DFT results

crystal & symmetry & case & method & remark & result & experimental value \\
\hline
Sn$_{2}$GeSi & No. 24 & - & HISS & - & hole eff. mass (directional harmonic avg.) 0.085 mₑ & - \\
Sn$_{3}$Ge$_{3}$Pb$_{2}$ & No. 160 & - & PET-OMAD-S (machine-learned potential) & without LO-TO splitting & ω$_{max}$(Γ) 230 cm^-1 & - \\
GaAlPdBa & No. 160 & - & HSE06 & - & volume 25.6 Å3/atom & - \\
TaK$_{3}$S$_{2}$Se$_{2}$ & No. 42 & - & PET-OMAD-S (machine-learned potential) & without LO-TO splitting & ω$_{max}$(Γ) 424 cm^-1 & - \\
ScNiSn & P63mc & - & r²SCAN & - & volume 18.2 Å3/atom & ScNiSn (Pnma): volume = 18.03 Å³/atom (diffraction) \\
Al$_{4}$SiGe$_{3}$P$_{4}$ & No. 8 & - & DD-r2SCANH & - & computed minimum direct band gap 1.530 eV & - \\
rock-salt CaO & Fm-3m & +0.8% biaxial strain in the (111) plane & DD-RSH-CAM & - & computed minimum direct band gap 7.585 eV & unstrained CaO (Fm-3m): smallest direct gap = 7.08 eV (assigned to Γ though others put the least direct gap at X, at an unstated temperature) \\
WMoNb$_{2}$ & No. 44 & - & HSE06 & - & computed band gap E$_{g}$ 0.00 eV & - \\
Hg$_{2}$B & No. 164 & - & LDA & - & lowest zone-center optical phonon frequency (negative if imaginary) -112.1 cm^-1 & - \\
La4In2O & I4/mmm & - & PBEsol & - & heat of formation -1.09 eV per atom & - \\
epsilon-molybdic anhydride & - & +1.5% uniaxial deformation along [001] & HSE06+BSE & - & binding energy of the first direct exciton 1.156 eV; energy of the first bright exciton 2.985 eV; refractive index at λ = 589 nm from the Bethe–Salpeter equation 2.443 & unstrained MoO3 (Pnma): refractive index = 2.3 \\
SnCuLa & No. 186 & - & PBEsol & - & heat of formation -0.61 eV per atom & - \\
Rb$_{2}$GeClBr$_{3}$ & No. 71 & - & MACE-MPA-0 (machine-learned potential) & - & volume 37.1 Å3/atom & - \\
TaZr$_{3}$C & No. 221 & - & LDA+SOC & - & heat of formation -0.17 eV per atom & - \\
tantalum tetratelluride & No. 124 & +1.6% uniaxial deformation along [001] & vdW-DF3-opt1 & - & volume 29.4 Å3/atom & unstrained TaTe4 (P4cc): volume = 28.89 Å³/atom (diffraction) \\
ZnIn2Te2Se2 & C2 & - & SevenNet-0 (machine-learned potential) & - & shear modulus (VRH average) 11.24 GPa; Young's modulus (Voigt–Reuss–Hill average) 29.34 GPa; ν$_{H}$ 0.305; longitudinal wave velocity of the polycrystalline aggregate 2.757 km s⁻¹; S-wave velocity of the polycrystalline material 1.460 km s⁻¹; Debye temperature (elastic) 153.3 K & - \\